HSE gives AlCuTe2 in I-42d, no. 122 (on the r2SCAN+rVV10 structure) a theoretical bandgap of 2.27 eV. In experiments on it, the band gap is 2.18 eV (single crystal, 80 K, absorption edge from transmission and reflection).
PET-OMATPES (a learned potential that was trained on r2SCAN), at its own relaxed structure and not DFT's gives jacobsite (Fe2MnO4) an E_form of -1.68 eV atom⁻¹. Experimentally, it has a formation enthalpy of -1226 kJ/mol, or -1.815 eV/atom (cubic, 298 K).
r2SCANh predicts that ReB4 in P63/mmc has an E_form of -0.21 eV atom⁻¹.
HSE gives alpha-Sn (on the r2SCAN structure) a theoretical bandgap of 0.00 eV. Experimentally, Sn (Fd-3m) has a band gap of 0.0 eV (α (gray tin), zero-gap).
HSEsol gives D022 VNi3 in I4/mmm a V/N of 10.5 Å^3/atom. Experiment gives it a volume of 11.14 Å³/atom (diffraction).
vdW-DF3-opt2 predicts that CsSbSe2 in P2_1/c, no. 14 has an E_form of -0.72 eV atom⁻¹.
CAM-B3LYP predicts that InAlP2 in I-42d (on the r2SCAN structure) has a theoretical minimum vertical gap between the valence and conduction bands of 5.03 eV. Measurements on Al0.5In0.5P (alloy, F-43m) find a smallest direct gap of 2.61 eV (film, 6e+17 carriers per cm³, p-type cladding layer in laser structure, photoreflectance).
r2SCAN0 gives Ni2ZrSn in Fm-3m an E_form of -0.51 eV atom⁻¹.
LAK predicts that szomolnokite (FeSO4·H2O) has an isotropic modulus of rigidity of 22.6 GPa, a polycrystalline Young's modulus E of 59.6 GPa, a ν (polycrystalline) of 0.317, a c11 of 128 GPa, a c12 of 62.3 GPa and a c13 of 37.4 GPa.
revTPSS gives zircon-type ScPO4 an E_form of -2.95 eV atom⁻¹.
r2SCAN+rVV10 predicts that A15 V3Ge in Pm-3n, no. 223 has a c33 of 302 GPa, a c44 of 63.1 GPa and a c66 of 63.1 GPa. Experimentally, V3Ge (Pm-3n) has a C44 of 70.66 GPa (A15, single crystal, 77 K).
G0W0 from r2SCAN, plus r2SCAN's shift by spin-orbit coupling gives Na2Zn3Se4O12 in C2/c, no. 15 (on the r2SCAN structure) a theoretical bandgap of 6.34 eV.
G0W0 from HSE06 gives SnBa2CsS4Cl in P2_1/c, no. 14 (on the r2SCAN+rVV10 structure) a theoretical bandgap of 4.70 eV. Measurements on SnBa2CsS4Cl (α, monoclinic) find a band gap of 2.6 eV.
B3LYP predicts that tetragonal CeC2 in I4/mmm, no. 139 has a V/N of 16.9 Å^3/atom. When it is measured, the volume is 16.21 Å³/atom (diffraction).
HSE06+D3 gives layered perovskite Nb2Sr2O7 in Cmc2_1, no. 36 a theoretical bandgap of 4.26 eV. As measured, Nb2Sr2O7 (Cmc21) has a band gap of 4.1 eV ((110) layered perovskite).
diffusion Monte Carlo gives columbite-type Nb2CaO6 (on the r2SCAN structure) a cohesive energy (Ec) of 6.65 eV atom⁻¹.